Ba3P3O10Cl in Pca21 / DFT-PBE / average volume per atom 17.3 Å³ per atom; vs expt.: volume = 16.64 Å³/atom (293 K, diffraction)
Th3P4-type Zr3N4 / rev-vdW-DF2 / formation energy per atom -1.72 eV atom⁻¹
tetragonal AgGaS2 / MS2 (remark: without LO-TO splitting) / highest Γ-point phonon frequency 361 cm⁻¹; vs expt.: highest zone-centre phonon = 368.3 cm⁻¹ (E(TO) mode)
Ba5(BO3)3F in Pnma / r2SCAN+D4 / calculated band-gap energy 4.69 eV; vs expt.: optical gap = 5.3 eV (orthorhombic, Sr5(BO3)3F type, single crystal, 300 K, optical absorption)
HfAu in P4/nmm / AM05 / a-axis length 3.457 Å / unit-cell parameter c 6.273 Å; vs expt.: a = 3.46 Å (TiCu type (B11))
rhodochrosite (MnCO3) in R-3c / DFT-HSE06 / a-axis length 4.775 Å / unit-cell parameter c 15.747 Å; vs expt.: a = 4.74 Å (rhodochrosite)
cubic Laves phase LaAl2 / revPBE / average volume per atom 22.9 Å³ per atom
TmAu3 in Pmmn / LAK / average volume per atom 20.8 Å³ per atom; vs expt.: volume = 18.83 Å³/atom (diffraction)
LiLuF4 in I41/a / MS2 / a-axis length 5.120 Å / unit-cell parameter c 10.510 Å; vs expt.: a = 5.132, c = 10.59 Å (scheelite type)
gamma-Sn3N4 / r2SCAN+D4 / G_iso 109 GPa / polycrystalline elastic modulus E 274 GPa / Poisson's ratio of a randomly oriented polycrystal 0.262 / elastic stiffness constant C11 288 GPa / elastic stiffness constant C12 144 GPa / elastic stiffness constant C13 144 GPa; vs expt.: shear modulus = 64 GPa (γ, spinel, nanoindentation)
defect chalcopyrite HgGa2S4 / r2SCAN-L / a-axis length 5.613 Å / unit-cell parameter c 10.252 Å; vs expt.: a = 5.507, c = 10.23 Å (defect chalcopyrite, 298 K)
AgAsSe2 in R-3m / r2SCANh / formation energy per atom -0.08 eV atom⁻¹; vs expt.: AgAsSe2 (phase not stated): formation enthalpy = -54.4 kJ/mol, or -0.141 eV/atom (298 K, EMF)
NiPS3 in C2/m, after r2SCAN+rVV10 structural relaxation / r2SCAN+rVV10 with independent particles and HSE06's gap, where absorption reaches 1 per μm (remark: by direct transitions alone, 0.08 eV above the indirect gap) / calculated optical bandgap 3.02 eV; vs expt.: band gap = 1.8 eV (monoclinic layered, single crystal, spectroscopic ellipsometry)
orthorhombic SrPbO3 / r2SCAN, corrected for spin-orbit coupling / formation energy per atom -1.88 eV atom⁻¹; vs expt.: formation enthalpy = -949.4 kJ/mol (powder, 298.15 K, isoperibol solution calorimetry in 6M HCl)
hexagonal LaBr3 in P63/m / vdW-DF2 / calculated lowest direct bandgap 2.64 eV; vs expt.: band gap = 5.9 eV
PdCrO2 delafossite / DFT-HSE06 / formation energy per atom -1.64 eV atom⁻¹